DFT results

DFT-r2SCAN run on Co₆PbSn₂Zn₃ (Immm) finished: volumetric mass density = 10.19 g/cm3, average nearest-neighbour interatomic distance = 2.566 angstrom, lattice constant a = 4.237 angstrom, b-axis length = 6.009 angstrom, unit-cell parameter c = 12.73 angstrom, avg. distance from Sn to its 8 NNs = 2.583 angstrom
DD-PBE0 run on wurtzite magnesium telluride, under uniaxial strain of -3% in the [11-20] direction, other dimensions fixed finished: computed band gap = 3.70 eV [experiment: unstrained MgTe (β, wurtzite, P63mc): band gap = 3.49 eV (direct)]
DFT-r2SCAN run on CoCuRuTi₃ (P4mm) finished: density of states N(E) averaged over approximately E_F ± 0.4 eV = 0.865 states/eV per atom
r2SCAN+D3(BJ) run on HRhS₂ (Pmn2₁), under biaxial strain of -2% in the (010) plane (remark: without LO-TO splitting) finished: maximum zone-center phonon frequency (no LO-TO splitting) = 2607 cm^-1
PET-OMat-S (machine-learned potential) run on MoTi₅ (Cmmm), same cell size and shape as V₅Mo finished: softest optical mode frequency at q = 0 (negative if unstable) = 87.94 cm^-1
r2SCANh run on AgSSeY (Cmm2), +0.75% strain applied along the [010] axis finished: computed band gap = 1.90 eV
DFT-r2SCAN run on BaCl₃S₃Sr₂Tl₃ (Cm), under biaxial strain of -1% in the (001) plane finished: longest Sr bond length in the first coordination shell = 2.953 angstrom, (001) out-of-plane strain = 0.981 %
vdW-DF-cx run on LaGa2Cu3O6 (C2/m) finished: electron effective mass m* = 0.51 m_e
MS2 run on LiNbS3 (R3c) finished: ΔE_f = -0.94 eV atom⁻¹
SevenNet-0 (machine-learned potential) run on TaZnAl2 (I-4m2) finished: softest optical mode frequency at q = 0 (negative if unstable) = 102.8 cm^-1
rMS-RPBEl run on Ca2BiSb2 (Immm), +1.2% biaxial strain in the (100) plane finished: V/N = 31.6 A^3/atom
DFT-PBEsol run on Au₄Ti (I4/mmm) finished: softest optical mode frequency at q = 0 (negative if unstable) = -34.61 cm^-1
DFT-PBEsol run on C₂InO₆Rb (R-3) finished: softest optical mode frequency at q = 0 (negative if unstable) = 72.74 cm^-1, one-third of the trace of the high-frequency dielectric tensor = 2.776, long-wavelength index of refraction (isotropic average) = 1.666, double refraction (n_e − n_o) = -0.236
DFT-PBEsol run on GaNbNi₂ (P4/mmm) finished: softest optical mode frequency at q = 0 (negative if unstable) = 147.9 cm^-1, basal-plane ρ_e-ph at 300 K = 11.98 μΩ-cm, phonon-limited resistivity along the c axis at 300 K = 13.74 μΩ-cm, EPC constant λ = 0.396, electron mean free path at 300 K = 7.315 nm [experiment: GaNbNi2 (Fm-3m): electron–phonon coupling constant = 0.5 (by McMillan's formula, McMillan formula)]
DFT-r2SCAN run on cesium hexafluoroaurate (CsAuF₆) (R-3m), under biaxial strain of +0.5% in the (0001) plane finished: softest optical mode frequency at q = 0 (negative if unstable) = -39.77 cm^-1
SevenNet-0 (machine-learned potential) run on Ca₃O₈Ta₂ (R-3m) finished: V/N = 15.1 A^3/atom
DFT (LDA) run on Ag₂SeTe₂Ti (Cmc2₁) finished: ΔE_f = -0.31 eV atom⁻¹
GLLB-SC run on PbSe₂Te₂Zn₃ (Cm) finished: reciprocal of the direction-averaged inverse hole effective mass = 0.543 m_e
DFT-HSE06 run on CGe₇ (Amm2), under biaxial strain of +1.6% in the (001) plane finished: V/N = 20.4 A^3/atom
rVV10 run on silicon monosulfide (SiS) (Cmc2₁), under biaxial strain of +1% in the (010) plane finished: lattice constant a = 3.390 angstrom, b-axis length = 13.32 angstrom, unit-cell parameter c = 4.013 angstrom, volumetric mass density = 2.205 g/cm3, average nearest-neighbour interatomic distance = 2.187 angstrom, min. S–1NN distance = 2.187 angstrom [experiment: unstrained SiS (phase not stated): density = 1.85 g/cm³]
DFT-r2SCAN run on Ir2Si (Fm-3m) finished: V/N = 14.7 A^3/atom
MS2 run on Mn₆Nb₂TaV₃ (Cmmm) finished: density of states N(E) averaged over approximately E_F ± 0.4 eV = 0.363 states/eV per atom
MS-B86bl run on AuHfTi₂ (P4/mmm) finished: density of states N(E) averaged over approximately E_F ± 0.2 eV = 0.962 states/eV per atom, ⟨v_F⟩ = 2.282 10⁵ m/s
DFT-r2SCAN run on β-gallium(III) selenide (Cc), under biaxial strain of -0.8% in the (001) plane (remark: without LO-TO splitting) finished: maximum zone-center phonon frequency (no LO-TO splitting) = 286 cm^-1
DFT-PBEsol run on B-type Sc2O3 (C2/m), -1.5% uniaxial strain along [001] finished: low-frequency dielectric constant = 24.1 [experiment: unstrained Sc2O3 (Ia-3): static permittivity = 14]
PET-OMAD-S (machine-learned potential) run on Be₄KLi₂NaP₃Sb (Cm) finished: V/N = 17.4 A^3/atom
DFT-r2SCAN run on WTiZrSnS8 (P-1) finished: avg. distance from Zr to its 6 NNs = 2.559 angstrom
DFT-r2SCAN run on HgSe₂Zn (Cm), P = 2 GPa finished: longest Hg bond length in the first coordination shell = 2.645 angstrom, (V − V_0)/V_0 = -3.204 %
DFT-PBEsol run on BaGe₂Sn₂ (I4/mmm) finished: V/N = 27.6 A^3/atom
DFT-r2SCAN run on AgAlSeTe (I2₁2₁2₁) finished: avg. distance from Se to its 4 NNs = 2.565 angstrom
EV93 run on CaF₄Tl₂ (I4/mmm) finished: electron effective mass m* = 0.56 m_e
DFT-HSE06 run on Au₃In (Pmmn), -3% strain applied along the [001] axis (remark: doubtful) finished: E_strained − E_unstrained = 3.754 meV/atom